First-principles data

Cu2BeGeTe2Se2 (space group C2, monoclinic)
functional: PET-OMat-S (machine-learned potential)
volume: 23.4 Å³ per atom

cubic perovskite BaSiO3
functional: MACE-MPA-0 (machine-learned potential)
volume: 11.4 Å³ per atom

α-V2O5 (space group Pmmn, orthorhombic), biaxial ε_∥ = +1%, (001) plane
functional: r²SCAN
volume: 12.7 Å³ per atom
experiment: unstrained V2O5 (Pmmn): volume 12.91 Å³/atom (diffraction)

Hf5BN4 (space group I4/m), at 6 GPa
functional: vdW-DF3-opt1
volume: 11.7 Å³ per atom